According to DFT (LDA), VMoP<sub>2</sub>Cl<sub>2</sub> [P-6m2] has a V/N of 16 Å3/atom.
At the DFT-PBEsol level, PdCoFe<sub>2</sub> [Pmmm] (-1% biaxial strain in the (010) plane) shows a V/N of 12 Å3/atom.
At the MACE-MPA-0+D3(BJ) (machine-learned potential) level, ordered Ge<sub>0.75</sub>Sn<sub>0.25</sub>O<sub>2</sub> [C2/m] shows a V/N of 10 Å3/atom.
According to DFT (r2SCAN), LaSbSc<sub>2</sub>O<sub>6</sub> [R32] (at 16 GPa) has a V/N of 12 Å3/atom.
At the DFT-PBEsol level, MgAl3B8 [Fmmm] shows a V/N of 9 Å3/atom.
According to CHGNet 0.3.0 (machine-learned potential), SnSi<sub>2</sub>O<sub>6</sub> [C222] (at 2 GPa) has a V/N of 16 Å3/atom.
According to DFT-PBE, Cu [Fm-3m] has a V/N of 12 Å3/atom. Experimentally, it has a volume of 11.60 Å³/atom (diffraction).
According to PET-OMAD-S (machine-learned potential), Sn4SiGe3 [Cm] has a V/N of 28 Å3/atom.
At the PBE+D3 level, trigonal Te [P3121] (-2.4% biaxial strain in the (0001) plane) shows a V/N of 33 Å3/atom. In the lab, unstrained Te (P3121) shows a volume of 33.99 Å³/atom (diffraction).
At the LAK level, HgY [Pm-3m] shows a V/N of 27 Å3/atom. Experimentally, HgY (Pm-3m) has a volume of 24.92 Å³/atom (diffraction).
According to MACE-MPA-0+D3(BJ) (machine-learned potential), ordered Hf<sub>0.5</sub>Ti<sub>0.5</sub>GeO<sub>4</sub> [I-4] has a V/N of 10 Å3/atom.
According to WC, InLi [Fd-3m] has a V/N of 20 Å3/atom. As measured, it has a volume of 19.53 Å³/atom (diffraction).
According to rigid-ion Morse (force field), ZrO<sub>2</sub> [P4<sub>2</sub>/nmc] (-1% uniaxial strain along [110]) (remark: doubtful) has a V/N of 11 Å3/atom. Experimentally, unstrained ZrO2 (P42/nmc) has a volume of 11.16 Å³/atom (diffraction).
At the DFT (LDA) level, In<sub>4</sub>NI [P3m1] shows a V/N of 23 Å3/atom.
At the SevenNet-l3i5 (machine-learned potential) level, Sr2PtSeO6 [C2/m] shows a V/N of 15 Å3/atom.
At the PET-OMat-S (machine-learned potential) level, θ-TaN [P-6m2] (at 3 GPa) shows a V/N of 11 Å3/atom. When TaN (P-6m2) at ambient pressure is measured, the volume is 10.78 Å³/atom (diffraction).
According to CHGNet 0.3.0 (machine-learned potential), ordered Cd<sub>0.5</sub>Mg<sub>0.5</sub>S<sub>0.75</sub>Te<sub>0.25</sub> [Pmmm] has a V/N of 22 Å3/atom.
According to DFT-PBEsol, SrPbSb<sub>4</sub>O<sub>12</sub> [P-31m] has a V/N of 15 Å3/atom.
At the DFT-PBEsol level, ordered Ge<sub>0.25</sub>Si<sub>0.75</sub>O<sub>2</sub> [C2/m] (+0.8% biaxial strain in the (001) plane) shows a V/N of 8 Å3/atom.
According to DFT-PBEsol, ordered GaAs<sub>0.8</sub>Sb<sub>0.2</sub> [Imm2] (+1.5% biaxial strain in the (010) plane) has a V/N of 24 Å3/atom.
According to SevenNet-l3i5 (machine-learned potential), InAlPAs [R3m] has a V/N of 25 Å3/atom.
According to DFT-PBE, Ti<sub>2</sub>BiScO<sub>6</sub> [R3] has a V/N of 12 Å3/atom.
According to DFT-PBEsol, CoIrRu [P3m1] (at 12 GPa) has a V/N of 12 Å3/atom.
According to r²SCAN+rVV10, 1T-TiTe2 [P-3m1] (+3% biaxial strain in the (0001) plane) has a V/N of 28 Å3/atom. Experiment gives unstrained TiTe2 (P-3m1) a volume of 26.76 Å³/atom (diffraction).
At the PBE+D3 level, ZnPbTe<sub>2</sub> [P3m1] shows a V/N of 36 Å3/atom.
At the GFN1-xTB (tight binding) level, ordered W<sub>0.75</sub>Mo<sub>0.25</sub>S<sub>2</sub> [Imm2] (-3% uniaxial strain along [100]) shows a V/N of 17 Å3/atom.
At the PET-MAD-S 1.6 (machine-learned potential) level, In<sub>5</sub>GaN<sub>6</sub> [P3m1] (-1.5% biaxial strain in the (11-20) plane) shows a V/N of 15 Å3/atom.
According to MACE-MPA-0 (machine-learned potential), ordered Cs<sub>0.5</sub>K<sub>0.5</sub>Cl [R-3m] has a V/N of 38 Å3/atom.
At the PBE+D3(BJ) level, AgSbF<sub>2</sub>Br<sub>2</sub> [P4mm] (+0.5% biaxial strain in the (001) plane) shows a V/N of 21 Å3/atom.
According to MACE-MPA-0 (machine-learned potential), Ni<sub>2</sub>Ir<sub>3</sub>CoSi<sub>3</sub> [P3m1] has a V/N of 14 Å3/atom.
According to DFT-PBEsol, ThCr2Si2-type Ru<sub>2</sub>BaAs<sub>2</sub> has a V/N of 21 Å3/atom.
At the DFT (LDA) level, ZnPbO2 [P4mm] (-3% uniaxial strain along [100]) shows a V/N of 16 Å3/atom.